DFT results

Formula, Space group, System, Method, Remark, Result, expt.
InI, -, "sheet, -0.8% biaxial strain in its plane", HSEsol, -, ionization energy 5.05 eV, -
Al4P3As, I-42m, -, DFT (LDA), -, average volume per atom 20.6 A^3/atom, -
BaScInSi2, Cmmm, -2.4% biaxial strain in the (001) plane, DFT (r2SCAN), -, N(E) within ~0.2 eV of EF 0.508 states/eV per atom, -
LaTe3, -, "sheet, on the lattice of ThTe3", DFT-PBEsol, without LO-TO splitting, top zone-centre optical mode 177 1/cm, -
Pb4SSe2Te, Pmm2, -, rev-vdW-DF2, -, a-axis lattice constant 4.395 angstrom; lattice constant b 12.41 angstrom; lattice parameter c 4.427 angstrom; theoretical density 7.880 g/cm3; mean nearest-neighbour (NN) spacing 3.013 angstrom; shortest Pb nearest-neighbour distance 2.931 angstrom, -
CaZn2Cu3, Cmmm, +3% uniaxial strain along [100], SCAN, "doubtful: the k-mesh, or the interpolation on it, may be too coarse", N(E) within ~0.2 eV of EF 0.419 states/eV per atom, -
Hf2TiS6, -, sheet, rev-vdW-DF2, -, electron affinity 5.72 eV, -
PbSnSSe, P4/mmm, +2% uniaxial strain along [110], DFT-PBE, -, average volume per atom 27.9 A^3/atom, -
GaAlP2, P-4m2, -0.8% biaxial strain in the (100) plane, DFT-PBEsol, -, static k value 11.5, -
ordered Si2.5Ge0.5C2, R3m, at 8 GPa, DFT (r2SCAN), -, N(E) within ~0.2 eV of EF 0.093 states/eV per atom, -
KYS2, R-3m, at 3 GPa, DFT-PBE, -, a-axis lattice constant 3.974 angstrom; lattice parameter c 21.52 angstrom; theoretical density 3.253 g/cm3; mean nearest-neighbour (NN) spacing 2.827 angstrom; shortest K nearest-neighbour distance 3.111 angstrom; largest K–ligand distance in the first coordination shell 3.111 angstrom, "KYS2 (R-3m) at ambient pressure: a = 4.022, c = 21.884 Å (293 K, diffraction)"
Zr3Nb2N5, R-3m, -, DFT (LDA), -, N(E) within ~0.2 eV of EF 0.384 states/eV per atom, -